First-principles data

Compound; Space group; System; experimental value; Theory; Remark; Result
tetragonal RbSr3AsSe2; P4/mmm; -; -; vdW-DF-cx; -; formation energy -1.44 eV atom⁻¹
trigonal Ga4Se3S; P3m1; -; -; rev-vdW-DF2; -; mh* (harmonic average over directions) 0.240 m_0
trigonal SnSi5C6; P3m1; +1.5% uniaxial strain along [0001]; -; HSE06@PBE; -; calculated band gap 1.53 eV
ZrO2; P42/nmc; +3% uniaxial strain along [110]; -; DFT (PBEsol); -; "energy difference ΔE with respect to the unstrained lattice 12.47 meV per atom; uniaxial stress (+ tensile, − compressive) 12.28 GPa"
tetragonal bismuth sodium titanate (NaBiTi2O6); P4mm; -; Bi0.5Na0.5TiO3 (rhombohedral perovskite, R3c): band gap = 3.3 eV; HSE06 hybrid DFT; -; calculated band gap 4.06 eV
MoCrO4; Cmm2; +1% uniaxial strain along [100]; -; DFT (PBE); -; mean atomic volume 10.6 Å³ per atom
tetragonal Ag5FCl4; I4/mmm; +3% biaxial strain in the (100) plane; -; DFT (PBEsol); -; "lattice parameter c 5.356 Å; mass density 5.599 g cm⁻³; average distance from each atom to its closest neighbor 2.493 Å; shortest center-to-vertex distance in the F coordination polyhedron 2.376 Å; distance from fluorine to the furthest atom in its first coordination sphere 2.678 Å; out-of-plane strain ε⊥ for the (100) orientation -4.242 %"
K2NiF4-type strontium orthotitanate; -; -; -; WC; -; mh* (harmonic average over directions) 1.404 m_0
CdGe2SiS5; Cm; -; -; rSCAN; doubtful: it includes the strain energy of another functional's geometry; formation energy -0.32 eV atom⁻¹
RuSi2; Fm-3m; -; -; rSCAN; -; mean atomic volume 14.9 Å³ per atom
monoclinic Al4SbN3; Cm; -; -; r2SCAN meta-GGA; -; formation energy -0.81 eV atom⁻¹
trigonal carbon dioxide (CO2); P3221; at 7.5 GPa; -; DFT (PBEsol); -; ΔV/V0 -3.575 %